DFT results

Cd₄HgTe₅ in I4̄ was studied in Stillinger-Weber (force field), where its single-crystal elastic constant C44 equals 22.24 GPa, its Poisson's ratio from the Hill-averaged bulk and shear moduli equals 0.308, its vL (polycrystal) equals 3.273 km s⁻¹, its S-wave velocity of the polycrystalline material equals 1.724 km s⁻¹ and its Debye characteristic temperature from elastic data equals 177.2 K.
trigonal Te in P3221 was studied in PET-OMat-S (machine-learned potential), where its single-crystal elastic constant C44 equals 23.36 GPa, its Poisson's ratio from the Hill-averaged bulk and shear moduli equals 0.291, its vL (polycrystal) equals 2.567 km s⁻¹, its S-wave velocity of the polycrystalline material equals 1.393 km s⁻¹ and its Debye characteristic temperature from elastic data equals 141.2 K. Measurements on it find a C44 of 30.94 GPa (single crystal), a Poisson's ratio of 0.33 (hexagonal), a longitudinal speed of sound of 2610 m/s (hexagonal, 293 K), a transverse speed of sound of 1.41 km/s (polycrystal, 98% dense, ultrasonic pulse-echo) and a Debye temperature of 153 K (low temperature limit).
Within PET-OMat-S (machine-learned potential), Zr₅SiN₈ in I4̄ is found to have a single-crystal elastic constant C44 of 56.93 GPa and a Poisson's ratio from the Hill-averaged bulk and shear moduli of 0.371.
Within SevenNet-l3i5+D3(BJ) (machine-learned potential), TiSiC₂ in P6₃mc is found to have a single-crystal elastic constant C44 of 31.29 GPa, a Poisson's ratio from the Hill-averaged bulk and shear moduli of 0.353, a vL (polycrystal) of 8.175 km s⁻¹, a S-wave velocity of the polycrystalline material of 3.895 km s⁻¹ and a Debye characteristic temperature from elastic data of 574.8 K.
Mg2TiGeO6 in R3 was studied in rigid-ion Morse (force field), where its single-crystal elastic constant C44 equals 59.88 GPa, its Poisson's ratio from the Hill-averaged bulk and shear moduli equals 0.292, its vL (polycrystal) equals 8.190 km s⁻¹, its S-wave velocity of the polycrystalline material equals 4.437 km s⁻¹ and its Debye characteristic temperature from elastic data equals 678.8 K.
Ga₃P₂As in P3m1 was studied in GFN1-xTB (tight binding), where its single-crystal elastic constant C44 equals 31.87 GPa.
ZnO in P42/mnm was studied in SevenNet-l3i5+D3(BJ) (machine-learned potential), where its single-crystal elastic constant C44 equals 28.30 GPa, its Poisson's ratio from the Hill-averaged bulk and shear moduli equals 0.393, its vL (polycrystal) equals 5.492 km s⁻¹, its S-wave velocity of the polycrystalline material equals 2.303 km s⁻¹ and its Debye characteristic temperature from elastic data equals 332.4 K. Experiment gives ZnO (P63mc) a Poisson's ratio of 0.345 (isotropic average of measured elastic constants), a transverse speed of sound of 2.945 km/s (single crystal, thickness shear mode) and a Debye temperature of 414 K (calorimetric, T→0 limit from published cryogenic heat capacities). Experiment gives ZnO (zincite, P63mc) a longitudinal speed of sound of 6.4 km/s.
SnHfTe₄ in I4̄ was studied in MACE-MPA-0 (machine-learned potential), where its single-crystal elastic constant C44 equals 7.48 GPa, its Poisson's ratio from the Hill-averaged bulk and shear moduli equals 0.227, its vL (polycrystal) equals 1.823 km s⁻¹, its S-wave velocity of the polycrystalline material equals 1.083 km s⁻¹ and its Debye characteristic temperature from elastic data equals 104.8 K.
Within PET-OMAD-S (machine-learned potential), GaAl2N3 in I-4m2 is found to have a single-crystal elastic constant C44 of 154.8 GPa.
Within rVV10, GeSnS₃Se in P3m1 is found to have a single-crystal elastic constant C44 of 10.28 GPa.
CuSe in F4̄3m was studied in DFT-r2SCAN, where its single-crystal elastic constant C44 equals 18.99 GPa, its Poisson's ratio from the Hill-averaged bulk and shear moduli equals 0.427, its vL (polycrystal) equals 3.993 km s⁻¹, its S-wave velocity of the polycrystalline material equals 1.426 km s⁻¹ and its Debye characteristic temperature from elastic data equals 177.3 K.
Within PET-OMat-S (machine-learned potential), MgAs2TiS6 in R3 is found to have a single-crystal elastic constant C44 of 12.05 GPa.
Sc₂PCl₃ in P4/mmm (with the lattice vectors of Sc₂PBr₃) was studied in MACE-MPA-0 (machine-learned potential), where its single-crystal elastic constant C44 equals 20.87 GPa, its Poisson's ratio from the Hill-averaged bulk and shear moduli equals 0.202, its vL (polycrystal) equals 5.720 km s⁻¹, its S-wave velocity of the polycrystalline material equals 3.497 km s⁻¹ and its Debye characteristic temperature from elastic data equals 390.1 K.
TaN in P6₃/mmc (with the lattice vectors of MoN) was studied in PET-OMat-S (machine-learned potential), where its single-crystal elastic constant C44 equals 285.6 GPa.
Within PET-MAD-S 1.6 (machine-learned potential), Ba3S2Se in P-6m2 is found to have a single-crystal elastic constant C44 of 23.68 GPa, a Poisson's ratio from the Hill-averaged bulk and shear moduli of 0.273, a vL (polycrystal) of 3.978 km s⁻¹, a S-wave velocity of the polycrystalline material of 2.224 km s⁻¹ and a Debye characteristic temperature from elastic data of 227.2 K.
Within vdW-DF, Mg2AsCl in R3m is found to have a single-crystal elastic constant C44 of 10.06 GPa and a Poisson's ratio from the Hill-averaged bulk and shear moduli of 0.337.